Computed values

* Ga2SiTe (#115), against: water: G0W0@r2SCAN calculated band gap by G0W0 0.93 eV
* ordered Sb2Te1.5S1.5 (#8): G0W0@r2SCAN calculated band gap by G0W0 0.29 eV
* Ga11LaSr2O20 (#8): G0W0@r2SCAN calculated band gap by G0W0 5.38 eV
* Ca5CdO6 (C2/m): G0W0@r2SCAN calculated band gap by G0W0 5.32 eV
* SrSn3Se4 (R-3m): G0W0@r2SCAN calculated band gap by G0W0 0.62 eV
* CaAlO4B (#37): G0W0@r2SCAN calculated band gap by G0W0 8.04 eV
* Ca3P2O8 (#166): G0W0@r2SCAN calculated band gap by G0W0 8.91 eV
* Bi4GeTe7 (#164): G0W0@r2SCAN calculated band gap by G0W0 1.00 eV; vs measured: band gap 0.21 eV (powder, temperature dependence of resistivity in the intrinsic region)
* BeCd4Te5 (#160): G0W0@r2SCAN calculated band gap by G0W0 2.01 eV
* DyTlS2 (#166): G0W0@r2SCAN (remark: 4f levels left out) calculated band gap by G0W0 2.56 eV
* 3C-GaP, atoms: as cut: G0W0@r2SCAN calculated band gap by G0W0 2.40 eV; vs measured: band gap 2.26 eV (approximate)
* alpha-GeTe (R3m): G0W0@r2SCAN calculated band gap by G0W0 0.75 eV; vs measured: band gap 0.6 eV (distorted rock salt)
* Hg3B2O6 (#167): G0W0@r2SCAN calculated band gap by G0W0 4.60 eV
* Al2Te4O11 (#14): G0W0@r2SCAN calculated band gap by G0W0 4.77 eV
* barite-type PbSO4: G0W0@r2SCAN calculated band gap by G0W0 6.75 eV
* LiSbF6 (#225): G0W0@r2SCAN calculated band gap by G0W0 10.71 eV